Compound	Symmetry	System	Theory	Remark	Result	measured
CoAgAl₂	No. 123	-	rVV10	-	net moment 0.13 μB/atom	-
ZrW₂	No. 227	biaxially strained by -3.6% in the (001) plane	DFT-PBE	-	volume 18.0 Å³/atom	unstrained ZrW2 (Fd-3m): volume = 18.36 Å³/atom (diffraction)
Hf₂ZrGeO₈	No. 25	-	AM05	-	volume 10.7 Å³/atom	-
CoAg	No. 187	-	EAM (force field)	-	shear modulus (Hill average) 45.85 GPa; Young's modulus (Hill average) 124.3 GPa; elastic constant C11 226.0 GPa; elastic constant C12 130.1 GPa; elastic constant C13 95.93 GPa; elastic constant C33 202.2 GPa	-
TiReFeCo	P4mm	-	DFT (LDA)	-	lattice constant a 2.944 Å; lattice constant c 5.651 Å; density 11.83 g/cm³; mean distance to the nearest neighbour 2.448 Å	-
CSiO₄	No. 109	uniaxial strain ε = -1.2% along [110]	DFT (r2SCAN)	-	mean transverse strain 0.485 %	-
body-centered cubic Ni	-	-	DFT-PBE	-	net moment 0.59 μB/atom	Ni (bcc, Im-3m): saturation moment per atom = 0.52 μB (film, grown on GaAs(100), thickness up to 3.5 nm)
Zn₅HgS₃Te₃	No. 156	keeping the Cd₅HgS₃Te₃ lattice	B3LYP	-	calculated band gap 0.81 eV	-
double perovskite Ba₂LaIrO₆	No. 148	biaxially strained by -2.4% in the (0001) plane	hybrid DFT (HSE06)	-	net moment 0.20 μB/atom	-
H2Mg2SiO5	Imm2	+1% biaxial strain in the (001) plane	HSE06@PBE	-	calculated smallest direct gap 6.463 eV	-
WFeCu₂Sb₂	No. 99	+4.5% strain along the [110] axis, no transverse cell relaxation	DFT-PBEsol	doubtful: the average over energy may be far from the value at the Fermi level itself, and can even change the other way	density of states within about 0.4 eV of the Fermi level 0.751 states/eV per atom	-
TaCo	No. 221	-	DFT (LDA)	not the ground state; doubtful	volume 13.5 Å³/atom	-
Ga2CS	R3m	-1% uniaxial strain along [0001]	PET-OMat-S (machine-learned potential)	-	lowest optical phonon at the zone centre (negative if imaginary) 96.66 cm⁻¹	-
Y2S2Te	I41md	-	SevenNet-l3i5 (machine-learned potential)	-	energy of formation -1.51 eV/atom	-
TiO2(B)	C2/m	+2.4% biaxial strain in the (001) plane, other dimensions held	DFT (LDA)	doubtful	hole mass (harmonic mean over directions) 4.029 m_e	unstrained TiO2 (anatase, I41/amd): hole mass = 0.8 m_e
TaSbO₅	No. 38	-	DFT-PBEsol	doubtful	calculated band gap 1.32 eV	-